Computed values

BiKO2 in #166 | DFT-PBE | electron effective mass: 0.35 mₑ
rock-salt ZrN in #225 | optB88-vdW | average DOS within approximately ±0.2 eV of the Fermi level: 0.341 states/eV per atom | mean Fermi speed: 10.08 10⁵ m/s
calcite-type AlBO3 in R-3c, +3% biaxial strain in the (0001) plane | DFT (r2SCAN) (remark: without LO-TO splitting) | ω_max(Γ): 1199 cm-1
TiSnBa2O6 in #123, under 16 GPa | GW (G0W0 from PBE) | computed Eg (direct): 3.795 eV
HfSn3O8 in Cmmm, at 1.5 GPa | SCAN | electron effective mass: 0.22 mₑ
AuCs3Se in #194, in the Cs3AuS lattice | DFT-PBE | reciprocal of the direction-averaged inverse hole effective mass: 1.999 mₑ
YAl3O6 in R3, -3.6% uniaxial strain along [0001], other dimensions held | DFT (LDA) | elastic strain energy: 13.28 meV atom⁻¹ | uniaxial stress (tension positive): -13.09 GPa
PbZrO2Se in P4/mmm, at 5 GPa | DFT-PBE | average volume per atom: 18.6 A^3/atom
rutile-type CrO2, TiO2 (rutile) type input geometry | DFT (r2SCAN) | average DOS within approximately ±0.2 eV of the Fermi level: 0.173 states/eV per atom | electron spin polarization in an energy window around EF: 100 % | max. atomic spin moment ms: 2.133 μ_B
zircon VGdO4, under biaxial strain of -2% in the (110) plane | LAK (remark: doubtful) | reciprocal of the direction-averaged inverse hole effective mass: 6.504 mₑ
Pb5Ge11 in #156 | DFT (LDA) | average DOS within approximately ±0.4 eV of the Fermi level: 0.163 states/eV per atom | G_VRH: 32.02 GPa | Young's modulus (Voigt–Reuss–Hill average): 80.32 GPa | elastic constant C11: 98.33 GPa | elastic constant C12: 34.69 GPa | elastic constant C13: 26.15 GPa
Pb2InLiO6 in #25 | MACE-MPA-0 (machine-learned potential) | E_f: -1.17 eV/atom
MnWB8 in #10, in the CrMnB8 lattice | DFT-PBE | average DOS within approximately ±0.2 eV of the Fermi level: 0.153 states/eV per atom | electron spin polarization in an energy window around EF: 17.18 % | max. atomic spin moment ms: 0.628 μ_B
ordered Al1.5Ga0.5O3 in #146 | WC | computed band-gap energy: 4.79 eV; vs expt.: Al1.5Ga0.5O3 (alloy, R-3c): band gap 7.88 eV (film, XPS energy-loss onset)
ordered Hf0.25Ti0.75N in #65, under biaxial strain of -1% in the (001) plane | revTPSS | computed band-gap energy: 0.00 eV
Si6GeSn5 in #156 | GFN1-xTB (tight binding) | average volume per atom: 26.5 A^3/atom
rock-salt LiCl | DFT (r2SCAN) | average volume per atom: 16.9 A^3/atom; vs expt.: volume 17.00 Å³/atom (diffraction)
W3Ti2HfN6 in #156 | LDA (VWN) | average DOS within approximately ±0.4 eV of the Fermi level: 0.379 states/eV per atom
RuCuAl2 in P4/mmm | PET-OMat-S (machine-learned potential) | G_VRH: 86.34 GPa | Young's modulus (Voigt–Reuss–Hill average): 218.2 GPa | elastic constant C11: 244.3 GPa | elastic constant C12: 115.8 GPa | elastic constant C13: 103.4 GPa | elastic constant C33: 250.7 GPa
ordered Ga0.5Al0.5Sb in #115, +3% strain along [110], no Poisson relaxation | WC (remark: doubtful: the gap is so narrow that the bands may be crossed or inverted) | computed band-gap energy: 0.04 eV
hexagonal Co2Ge in P63/mmc, at 4.5 GPa | DFT (r2SCAN) | average DOS within approximately ±0.2 eV of the Fermi level: 0.874 states/eV per atom
alpha-BeCl2 in #72, under biaxial strain of +2% in the (100) plane | MACE-MPA-0+D3(BJ) (machine-learned potential) | average volume per atom: 23.1 A^3/atom; vs expt.: unstrained BeCl2 (Ibam): volume 22.58 Å³/atom (diffraction)
wurtzite SiGe in P63mc | MS2 (remark: doubtful: it includes the strain energy of another functional's geometry) | relative energy E_rel (reference: R-3m structure): 31.90 meV atom⁻¹
V2ZrH4 in #88 | DFT-PBE | lattice parameter a: 5.456 Å | c: 7.888 Å | D_calc: 5.577 g/cm^3 | ⟨dNN⟩: 1.833 Å
trigonal BaSi2 in P-3m1, -3% biaxial strain in the (0001) plane | DFT-PBE | average volume per atom: 24.6 A^3/atom; vs expt.: unstrained BaSi2 (P-3m1): volume 25.20 Å³/atom (diffraction)
Mn3FeP4O16 in Pm | PBE+U | lattice parameter a: 4.899 Å | unit cell dimension b: 6.004 Å | c: 9.871 Å | conventional-cell β: 90.30 °
D022 Pt3V | DFT-PBE (remark: not the ground state) | average DOS within approximately ±0.2 eV of the Fermi level: 0.932 states/eV per atom | mean Fermi speed: 3.016 10⁵ m/s | electron spin polarization in an energy window around EF: 32.60 % | max. atomic spin moment ms: 0.705 μ_B | direction-averaged Drude plasma frequency: 4.477 eV | Drude plasma frequency for light polarized in the basal plane: 4.473 eV; vs expt.: Pt3V (phase not stated): ordered moment 1 μB (for V, 1.7 K, atomically ordered)
BiSi2TaO8 in #119 | DFT-PBE | lattice parameter a: 6.868 Å | c: 6.018 Å | D_calc: 6.717 g/cm^3 | ⟨dNN⟩: 1.749 Å
Sn3GeS8 in P2/m, on the lattice of Sn3GeSe8 | hybrid DFT (HSE06) | computed band-gap energy: 1.53 eV
LuGaPAs in Pmm2, +0.8% biaxial strain in the (010) plane | PET-OMat-S (machine-learned potential) (remark: without LO-TO splitting) | ω_max(Γ): 296 cm-1
GaAlP2 in P3m1, +0.75% uniaxial strain along [11-20] | PBE+D3 | average volume per atom: 20.9 A^3/atom
VPt in #123 | DFT-PBEsol | D_calc: 14.76 g/cm^3 | ⟨dNN⟩: 2.673 Å | lattice parameter a: 2.673 Å | c: 3.875 Å | mean distance d_avg of the 12 nearest atoms from the V site: 2.695 Å; vs expt.: a = 2.694, c = 3.88 Å (diffraction)